Compound; Space group; Method; Result; measured
BaZnOS; Cmcm; hybrid DFT (HSE06); theoretical energy band gap 3.38 eV; optical gap 3.9 eV (give or take 0.3, at an unstated temperature, by diffuse-reflectance spectroscopy)
α-Sr₂VO₄; -; Meep, on r2SCAN; "wire-grid polarizer extinction ratio at 248 nm 13.3 dB; transmittance of the wire-grid polariser at a wavelength of 248 nm 58 %"; -
NdRhGe₃ (110) surface; I4mm; DFT (r2SCAN); workfunction 4.09 eV; -
MgP₂; Pna2₁; hybrid DFT (HSE06); maximum directional lattice thermal conductivity κ_lat at T = 300 K (BTE with HSE06 force constants) 16.14 W/m·K; -